## Ag4HgGe2S7 (Cc)
r²SCAN results
volume: 22.7 Å³ per atom
measured: volume = 22.32 Å³/atom (diffraction)

## CuHg2InS4 (Pmn21)
HSE06 results
calculated least direct gap: 0.73 eV

## RbYZnTe3 (Cmcm), (010) facet
r²SCAN results
remark: may be polar
surface energy: 0.57 J/m²

## Cu2BeGeSe4 (I-4)
HSE06 results
calculated band gap: 1.36 eV

## Cu2MgSiTe4 (I-42m)
PBEsol results
density: 5.27 g/cm³
energy above competing phases: 30 meV/atom

## La3TiO6 (Cmc21)
HSE06 results
volume: 16.0 Å³ per atom

## Ag2CdGeSe4 (I-4)
TASK results
calculated band gap: 1.19 eV

## Mo2F (Pbcn)
r²SCAN results
density: 8.30 g/cm³
cohesive energy: 4.22 eV/atom
states at Fermi level: 0.807 per eV per atom

## AgHg2AlS4 (I-42m), Cr on Al's site
the study of a defect (r2SCAN, against HSE06's band edges) results
defect's formation energy in mid-gap, under the growth that favours it: 0.86 eV

## AuRuTe4 (P2/m)
r²SCAN results
density: 8.24 g/cm³
energy above competing phases: 56 meV/atom
cohesive energy: 3.32 eV/atom
states at Fermi level: 0.40 per eV per atom

## Ca3Cu2Pb2P4 (R-3m)
vdW-DF3-opt2 results
formation energy: -0.75 eV per atom

## CaNb3O6 (Immm)
r²SCAN results
net magnetic moment: 0.00 μB per atom

## Ir3Al5 (C2/c), (111) surface
r²SCAN results
surface energy: 1.64 J/m²

## Cu3GeO4 (Pmn21)
r²SCAN results
remark: the magnetic order is undecided
net magnetic moment: 0.12 μB per atom

## Nb7Zn6 (R-3m), (01-18) facet
r²SCAN results
work function: 4.18 eV

## VCl3·6H2O (R-3c)
r2SCAN+rVV10 results
remark: the magnetic order is undecided
net magnetic moment: 0.09 μB per atom